Simulation summary

## lanthanum tantalate (P-4m2, tetragonal)
r2SCAN meta-GGA results
theoretical density: 8.470 g cm⁻³
mean nearest-neighbour (NN) spacing: 2.159 Å
cell length a: 3.616 Å
cell parameter along the c axis: 5.757 Å
average nearest-neighbor distance at the 4-coordinate La site: 2.290 Å

## TaSi₇C₈ (R3m, rhombohedral)
GGA-PBE results
theoretical density: 4.467 g cm⁻³
mean nearest-neighbour (NN) spacing: 1.913 Å
cell length a: 3.130 Å
cell parameter along the c axis: 62.26 Å
average nearest-neighbor distance at the 4-coordinate Ta site: 2.071 Å

## HfNbN₂ (hafnium niobium nitride) (P-6m2, hexagonal)
GGA-PBEsol results
theoretical density: 11.46 g cm⁻³
mean nearest-neighbour (NN) spacing: 2.209 Å
cell length a: 3.021 Å
cell parameter along the c axis: 5.492 Å
average nearest-neighbor distance at the 6-coordinate Hf site: 2.242 Å

## B2NP (P-6m2)
rev-vdW-DF2 results
theoretical density: 2.251 g cm⁻³
mean nearest-neighbour (NN) spacing: 1.686 Å
cell length a: 2.919 Å
cell parameter along the c axis: 6.655 Å
average nearest-neighbor distance at the 3-coordinate B site: 1.686 Å

## beta-SrSi2 (I41/amd)
GGA-PBEsol results
theoretical density: 3.604 g cm⁻³
mean nearest-neighbour (NN) spacing: 2.601 Å
cell length a: 4.391 Å
cell parameter along the c axis: 13.74 Å
average nearest-neighbor distance at the 12-coordinate Sr site: 3.264 Å
expt.: density 3.51 g/cm³ (α-ThSi2 type, high-pressure high-temperature synthesised form, X-ray diffraction), a = 4.429, c = 13.842 Å (diffraction)

## ZrSnSe₄ (zirconium tin selenide) (P2/m, monoclinic)
PBE+D3(BJ) results
theoretical density: 5.780 g cm⁻³
mean nearest-neighbour (NN) spacing: 2.698 Å
cell length a: 5.975 Å
b-axis lattice constant: 3.773 Å
cell parameter along the c axis: 6.706 Å
β angle of the conventional unit cell: 92.21 °

## rock-salt PbTe (Fm-3m)
GGA-PBE results
theoretical density: 7.873 g cm⁻³
mean nearest-neighbour (NN) spacing: 3.281 Å
cell length a: 6.561 Å
average nearest-neighbor distance at the 6-coordinate Pb site: 3.281 Å
expt.: density 8.2379 g/cm³ (single crystal, 303.2 K), a = 6.46 Å (single crystal, 300 K)

## Al₅P₂As₃ (R3m, rhombohedral)
GGA-PBEsol results
theoretical density: 3.203 g cm⁻³
mean nearest-neighbour (NN) spacing: 2.407 Å
cell length a: 3.954 Å
average nearest-neighbor distance at the 4-coordinate Al site: 2.422 Å

## W4GaAlC2 (P-6m2)
GGA-PBEsol results
theoretical density: 13.57 g cm⁻³
mean nearest-neighbour (NN) spacing: 2.275 Å
cell length a: 3.001 Å
cell parameter along the c axis: 13.43 Å
average nearest-neighbor distance at the 3-coordinate W site: 2.113 Å

## CdHgS₂ (cadmium mercury sulfide) (P3m1, trigonal)
GGA-PBEsol results
theoretical density: 6.234 g cm⁻³
mean nearest-neighbour (NN) spacing: 2.533 Å
cell length a: 4.147 Å
cell parameter along the c axis: 20.23 Å
average nearest-neighbor distance at the 4-coordinate S site: 2.536 Å

## In5PNSb3 (R3m)
GGA-PBEsol results
theoretical density: 5.722 g cm⁻³
mean nearest-neighbour (NN) spacing: 2.546 Å
cell length a: 4.287 Å
cell parameter along the c axis: 53.84 Å
average nearest-neighbor distance at the 4-coordinate N site: 2.418 Å

## Y₂SbTe₂S (P-3m1, trigonal)
r2SCAN meta-GGA results
theoretical density: 5.757 g cm⁻³
mean nearest-neighbour (NN) spacing: 2.986 Å
cell length a: 3.993 Å
cell parameter along the c axis: 12.26 Å
average nearest-neighbor distance at the 6-coordinate Y site: 2.913 Å